Crystal, Space group, Case, Theory, Remark, Result, lab value
ordered Si0.5Sn0.5, "Ama2, orthorhombic", "neutral H_i defect, 48-atom supercell, Sn-rich conditions", PET-OMat-S (machine-learned potential), -, formation energy 0.28 eV, -
CaPt4Sc, "F-43m, cubic", "neutral Ca_Sc defect, supercell size: 24 atoms", DFT (PBEsol), -, mean outward shift of the defect site's first shell of neighbours 0.030 Å; largest shift of a host atom 0.046 Å, -
TaWMo3P5, P3m1, "C substituting for P (site 4 of 5), 1 in 20", DFT-LDA, -, density of states within about 0.4 eV of the Fermi level 0.389 states/eV per atom, -
defect stannite In2Se4Zn(101), -, film 10.2 angstroms in thickness, r2SCAN meta-GGA, -, ionization potential 6.03 eV, -
ordered GaTe0.5S0.5, -, isolated sheet, HSE06@PBE, doubtful, electron affinity 3.54 eV, -
AlGeNa(100), "P4/nmm, tetragonal", film 10.5 angstroms in thickness, DFT (PBE), -, work function 3.50 eV, -
PtSTe, "P3m1, trigonal", "Sb_Te defect, 1 of 9 replaced", DFT (PBEsol), -, density of states within about 0.4 eV of the Fermi level 0.262 states/eV per atom, -
SeTeZr, "P3m1, trigonal", "isolated sheet, 3 layers thick", PBE+D3(BJ), -, cleavage energy 0.51 J/m2, -
PtSSi, "P2_13, cubic", -, DFT (PBEsol), -, calculated widest gap near the Fermi level 1.287 eV; calculated gap between filled and empty levels 1.287 eV, -
GaAlSb2, R3m, -, HSE06@PBE, -, calculated smallest direct gap 0.894 eV, -
Nb, -, "film with its surfaces parallel to the (001) planes, thickness ≈ 10 Å, Ta substituted for the outermost Nb", r2SCAN meta-GGA, -, calculated band gap 0.00 eV, -
Pb4SeSnTe4(100), "Imm2, orthorhombic", film 6.9 angstroms in thickness, DFT (PBE), -, calculated band gap 0.00 eV, -
Al5PAs4, R3m, -, MS2, doubtful: it includes the strain energy of another functional's geometry, formation energy -0.62 eV/atom, -
half-Heusler TiCoSb, F-43m, -, DFT (PBEsol), -, lattice constant a 5.817 Å, "a = 5.883 Å (C1b half-Heusler, X-ray powder diffraction)"
Cs5Sb3Sr2, "I4/mmm, tetragonal", -, DFT (PBEsol), -, elastic Debye temperature 131.6 K, -
RuSiV, "F-43m, cubic", -, DFT (PBEsol), -, density of states within about 0.2 eV of the Fermi level 1.484 states/eV per atom; mean Fermi velocity 2.314 10⁵ m/s, -